Computed values

Within HSE06@PBE, a two-dimensional crystal of CdZnBr4 [No. 12] (number of layers: 2) is found to have a theoretical minimum direct band gap of 4.235 eV.
Within LDA, a neutral Al-on-Ti antisite (AlTi) (site 3 of 3) in Ti3WAl8 [No. 38] (36-atom simulation cell) is found to have a density of states N(E) averaged over approximately EF ± 0.4 eV of 0.536 states/eV per atom.
KCl(110) surface (6.8 Å thin film) was studied in r²SCAN, where its surface energy per unit area equals 0.3 J/m^2. As measured, KCl (Fm-3m) has a surface energy of 0.11 J/m² (298 K).
InGaAlAs3 [P3m1] was studied in GGA-PBE, where its lattice parameter a equals 4.162 angstrom and its c-axis lattice parameter equals 10.22 angstrom.
Within PBE+U, Ca3MnO4 [No. 12] is found to have a maximum local spin moment of 4.578 Bohr magnetons.
Within GGA-PBEsol, the (100) surface of LuNi2B2C [I4/mmm] (5.1 Å film) is found to have a surface energy per unit area of 2.6 J/m^2.
Within PET-OMat-S (machine-learned potential), Ta2Mo2AsP3(010) surface [No. 8] (5.0 Å thin film) is found to have a surface energy per unit area of 2.3 J/m^2.
A sheet of WSSe [P-3m1] (2 layers) was studied in WC, where its electron effective mass equals 0.58 m₀.
β-tin Si was studied in PET-OMAD-S (machine-learned potential), where its volume per atom equals 15 Å3/atom. Experimentally, Si (Fd-3m) has a volume of 20.02 Å³/atom (300 K, diffraction).
Ga2AlInO6 [No. 146] was studied in GGA-PBEsol, where its energy of mixing ΔE_mix (reference states: GaAlO3 and GaInO3, both in space group R3c) equals 20.25 meV/atom.
Within GGA-PBEsol, a neutral C self-interstitial (C_i) in LuRu3C [No. 65] (biaxial ε∥ = +2.4%, (110) plane in the ordered lattice's basis, cell size 30 atoms) is found to have a max. displacement of host atoms of 0.223 angstrom.
Within PBE+D3(BJ), Hg substituting for Ga in In3GaSe4 [P3m1] (1 in 4) (remark: doubtful: the moment doesn't fit the electron count, so bands are partly filled on this k-mesh) is found to have a total spin magnetic moment of the cell of 0.555 Bohr magnetons and a maximum local spin moment of 0.033 Bohr magnetons.
Within MACE-MPA-0 (machine-learned potential), HfZrCO [No. 160] is found to have a C44 of 90.14 GPa, a νH of 0.291, a longitudinal wave velocity of the polycrystalline aggregate of 5.981 km s⁻¹, a transverse acoustic velocity vT in polycrystalline form of 3.244 km s⁻¹ and a Debye characteristic temperature from elastic data of 464.8 K.
Within r2SCAN+D3(BJ), a sheet of AlIn3Se4 [P1] (4 layers) (remark: doubtful) is found to have a CBM depth below vacuum of 3.9 eV.
Within HSE06@PBE, strontianite (SrCO3) is found to have a theoretical minimum direct band gap of 6.541 eV.
Na3VO4(100) surface [No. 121] (7.5 Å thin film) was studied in PET-OMAD-S+D3(BJ) (machine-learned potential), where its surface energy per unit area equals 1.1 J/m^2.
Within GGA-PBEsol, V substituting for Nb in Ti2NbN3 [I4/mmm] (1 in 5) is found to have a substitution energy of 0.0 eV.
Within MACE-MPA-0 (machine-learned potential), a neutral N-site vacancy (VN) (next to 6 Sc) in Sc4AlN5 [No. 12] (30-atom cell, μi = μi(pure element)) is found to have a formation energy E_f of 3.5 eV.
Within GGA-PBE, PdSn4 [Ccce] is found to have a lattice parameter a of 6.535 angstrom, a unit-cell parameter b of 11.64 angstrom, a c-axis lattice parameter of 6.525 angstrom, a mass density of 7.776 g/cm^3, a mean distance to the closest neighbouring atom of 2.824 angstrom and a minimum interatomic distance of 2.824 angstrom. In experiments on PdSn4 (Ccce), a = 6.442, b = 11.445, c = 6.389 Å (diffraction, on the paper's own axes).
Within LDA, Cu2STe [No. 99] is found to have a density of states N(E) averaged over approximately EF ± 0.2 eV of 0.585 states/eV per atom and an average Fermi velocity of 4.695 10⁵ m/s.
Within GGA-PBEsol, NaLaO2(11-20) surface [No. 166] (7.3 Å thin film) is found to have a theoretical minimum direct band gap of 2.568 eV.
Within GGA-PBE, a neutral Pt vacancy in PtS [P42/mmc] (under -1% of biaxial strain in the (001) plane, 32-atom cell, Pt-rich) is found to have a formation energy E_f of 1.3 eV.
PtPdGe2(010) surface [No. 31] (11.4 Å thin film) was studied in GGA-PBE, where its E_vac − EF equals 4.4 eV.
CsICl2 [R-3m] was studied in LDA, where its theoretical minimum direct band gap equals 2.323 eV.
Al substituting for Si (AlSi) (next to 4 C) in GeSi2C2Sn [No. 156] (1 out of 8) was studied in GGA-PBEsol, where its substitution energy equals -1.0 eV.
Within LDA, a two-dimensional crystal of MnPSe3 [No. 12] (1-layer slab) is found to have a density of states N(E) averaged over approximately EF ± 0.2 eV of 0.346 states/eV per atom, a near-EF spin polarization of 39.95 % and a maximum local spin moment of 4.474 Bohr magnetons.
Within r²SCAN, Ni2Cu3(110) surface [No. 139] (3.5 Å thin film) (remark: doubtful: it includes the strain energy of another functional's geometry) is found to have a surface energy per unit area of 2.0 J/m^2.
A sheet of BiSbBr6 [C2] (2 layers) was studied in PBE+D3(BJ), where its CBM depth below vacuum equals 4.2 eV.
Within GGA-PBEsol, a two-dimensional crystal of WMoS4 is found to have an IP of 5.9 eV.
YNbO4(100) surface [No. 4] (15.3 Å thin film) was studied in GGA-PBEsol, where its IP equals 6.8 eV.
The (110) surface of half-Heusler ScAuSn [F-43m] (9.1 Å film) was studied in PET-OMAD-S (machine-learned potential), where its surface energy per unit area equals 1.4 J/m^2.
In2AlAs2Sb(100) surface [No. 44] (8.7 Å thin film) was studied in HSE06+D3(BJ), where its theoretical energy band gap equals 1.6 eV.